First-principles data

Q: What does DFT-PBEsol give for hexagonal Mn2Ge (P63/mmc, #194)?
A: The magnetization M is 1.36 μ_B/atom.

Task: estimate the mBEEF result for tetragonal Ag3In (I4/mmm, #139).
Answer: mean density of states in a window of roughly ±0.2 eV centred on E_F 0.280 states/eV per atom and average v_F 13.32 10⁵ m/s

Q: What does DFT (LDA) give for triclinic C4N5Se3 (P-1, #2) (pressurized to 4.5 GPa)?
A: The mean density of states in a window of roughly ±0.4 eV centred on E_F is 0.153 states/eV per atom.

Q: What does DFT-r2SCAN give for hexagonal tantalum diboride?
A: The elastic tensor component C33 is 460.6 GPa, the elastic tensor component C44 is 210.3 GPa, the ν_H is 0.236, the speed of sound (longitudinal, polycrystalline) is 6.916 km s⁻¹, the transverse wave speed c_T in a polycrystalline solid is 4.066 km s⁻¹ and the Debye temperature from elastic constants is 641.7 K.
Measurements on it find a Debye temperature of 452 K (calorimetric, low-temperature heat capacity).

Task: estimate the DFT-r2SCAN result for tetragonal CuBeSe2 (I-42d, #122) (-1% strain applied along the [110] axis).
Answer: average volume per atom 18.7 Å³ per atom

Q: What does TASK give for rhombohedral HgPb4S5 (R-3m, #166)?
A: The hole eff. mass (directional harmonic avg.) is 0.362 m_e.

Q: What does HLE17 give for trigonal CuIF6 (P3m1, #156)?
A: The mean density of states in a window of roughly ±0.4 eV centred on E_F is 0.374 states/eV per atom.

Q: What does CHGNet 0.3.0 (machine-learned potential) give for BaCu2O2 (I41/amd) (+2% biaxial strain in the (001) plane)?
A: The average volume per atom is 17.3 Å³ per atom.
Measurements on unstrained BaCu2O2 (I41/amd) find a volume of 16.48 Å³/atom (diffraction).